DFT results

At the DFT-r2SCAN level, barium zirconium phosphide (BaZrP2) (R-3m) (remark: without LO-TO splitting) shows a highest phonon wavenumber at q = 0 (without LO–TO splitting) of 314 1/cm.
According to DFT-HSE06, ordered Ga0.75Al0.25P0.25As0.75 (P3m1) has a mean atomic volume of 22.3 Å³/atom.
According to SCAN+rVV10, ordered Sc0.5Al0.5N (Pmc21) (remark: doubtful: it relaxed to a cell whose proportions differ from the given one's by over 8%) has a ΔE_f of -1.80 eV/atom.
According to r²SCAN+D3(BJ)-ATM, Hf2GaN (R-3m) has a near-Fermi-level density of states (DOS, window half-width ≈ 0.2 eV) of 0.337 states/eV per atom and a Fermi-surface average of v_F of 5.654 10⁵ m/s.
According to rVV10, Cu2TeI2Br4 (P-1) has a ΔE_f of -0.53 eV/atom.
According to DFT-r2SCAN, ordered Mg0.25Cd0.5Zn0.25Te (R3m) has a lowest zone-center optical phonon frequency (negative if imaginary) of 24.64 1/cm.
At the DFT-PBEsol level, francium lutetium oxide (FrLuO2) (P63/mmc) shows a lowest zone-center optical phonon frequency (negative if imaginary) of 33.14 1/cm, a mean clamped-ion dielectric constant of 4.642, a static refractive index n(0) averaged over directions of 2.155 and an extraordinary minus ordinary refractive index of -0.075.
According to DFT-HSE06, magnesium metatitanate perovskite (Pnma) has a calculated VBM–CBM gap of 4.04 eV. Experiment gives MgTiO3 (R-3) a band gap of 3.7 eV (298 K).
At the DFT-PBEsol level, yttrium rhodium telluride (YRhTe) (F-43m) shows an electron effective mass of 0.12 m_0.
At the DFT-r2SCAN level, Ti6CSb2 (P-62m) shows a mean atomic volume of 16.2 Å³/atom.
According to PBEsol+SOC, MgIr2Ga (Fm-3m) has a near-Fermi-level density of states (DOS, window half-width ≈ 0.2 eV) of 0.349 states/eV per atom.
At the DFT-HSE06 level, ScN (P-6m2) shows a calculated lowest direct band-gap energy E_dir of 0.962 eV. Experiment gives ScN (rock-salt, Fm-3m) a smallest direct gap of 2.1 eV.
According to DFT-PBEsol, MgZn4Se5 (I-4m2) (-3% biaxial strain in the (001) plane) has an E_strain of 9.907 meV atom⁻¹ and an average in-plane stress (tensile positive) of -2.364 GPa.
At the rev-vdW-DF2 level, niobium subcarbide (P-3m1) shows a mean atomic volume of 14.0 Å³/atom.
At the WC level, RaCd2Sb2 (P-3m1) shows a near-Fermi-level density of states (DOS, window half-width ≈ 0.2 eV) of 0.056 states/eV per atom.
At the HISS+SOC level, Pd7Li intermetallic (Fm-3m) shows a calculated VBM–CBM gap of 0.00 eV.
At the PET-OMat-S (machine-learned potential) level, ordered RuGe0.25Si0.75 (R3) shows a Hill-averaged shear modulus G_H of 82.79 GPa, a VRH Young's modulus of 216.3 GPa, a c11 of 318.7 GPa, a c12 of 132.7 GPa, a c13 of 110.0 GPa and a c33 of 335.8 GPa.
At the evGW0@r²SCAN level, InPS4 (I222) shows a calculated lowest direct band-gap energy E_dir of 4.119 eV. In the lab, InPS4 (I-4) shows a band gap of 3.44 eV.
According to DFT-HSE06, KGeNO (Pmmn) has a calculated VBM–CBM gap of 2.78 eV.
At the DFT-r2SCAN level, Cs2GeF2Cl4 (I4/mmm) (+1% (001) biaxial strain) shows a mean clamped-ion dielectric constant of 2.424, a static refractive index n(0) averaged over directions of 1.557 and an extraordinary minus ordinary refractive index of -0.058.
At the HSEsol level, TiAu5 intermetallic (Cmmm) (pressure: 10 GPa) shows a net magnetization of 0.19 Bohr magnetons per atom.
At the DFT-PBEsol level, K2H2S (I4/mmm) shows a reciprocal of the direction-averaged inverse hole effective mass of 2.136 m_0, a Hill-averaged shear modulus G_H of 9.26 GPa, a VRH Young's modulus of 24.27 GPa, a c11 of 40.91 GPa and a c12 of 16.17 GPa.
According to DFT-PBEsol, gold silver chloride (AuAgCl6) (R-3) has a lowest zone-center optical phonon frequency (negative if imaginary) of 57.27 1/cm.
According to DFT (LDA), half-Heusler ScPtBi has an incompressibility of 118 GPa.